Simulation summary

When Cs₂RbMnCl₆ (P-1) is calculated with r2SCAN+rVV10 (remark: the magnetic order is undecided), the net magnetic moment is 0.40 μB/atom.
When CsRu₂P₂ (I4/mmm) is calculated with r2SCAN+rVV10, the net magnetic moment is 0.00 μB/atom.
When Rb2Se (P-62m) is calculated with derived from G0W0 with the Bethe-Salpeter equation (from r2SCAN), the calculated mismatch between the optical gap and 3.1 eV is 0.01 eV.
We ran r2SCAN+U on Co2B2O5 (P-1) and found that its volume is 9.7 Å³/atom. As measured, it has a volume of 9.05 Å³/atom (diffraction).
We ran r2SCAN+rVV10 on CoPS (Pca21) and found that its density is 5.18 g/cm³, its energy above competing phases is -104 meV/atom and its cohesive energy is 4.52 eV/atom. When CoPS (pyrite-type derivative, tetragonal) is measured, the density is 5.08 g/cm³ (298 K, X-ray density).
When EuIr₂As₂ (I4/mmm) is calculated with r²SCAN, the density is 11.65 g/cm³, the cohesive energy is 5.15 eV/atom and the states at Fermi level is 0.41 per eV per atom.
We ran PBE on NaBaSbO₃ (P6₃) and found that its net magnetic moment is 0.00 μB/atom.
We ran r²SCAN on Fe₂Co₂RhIr₃ (R3m) and found that its density is 14.16 g/cm³, its energy above competing phases is 95 meV/atom, its cohesive energy is 5.73 eV/atom and its states at Fermi level is 0.54 per eV per atom.
We ran r2SCAN+rVV10 on lithium metaborate (Aem2) and found that its volume is 9.1 Å³/atom. As measured, LiBO2 (P21/c) has a volume of 9.26 Å³/atom (diffraction).
When (PCl3)(PIBr2Cl2) (Cm) is calculated with r2SCAN+D4, the volume is 34.9 Å³/atom.
We ran r2SCAN+U on Li₅V₃O₈ (C2/m) and found that its formation energy is -2.46 eV/atom.
We ran r²SCAN on Mo₂RuB₂ (P4/mbm) and found that its formation energy is -0.33 eV/atom.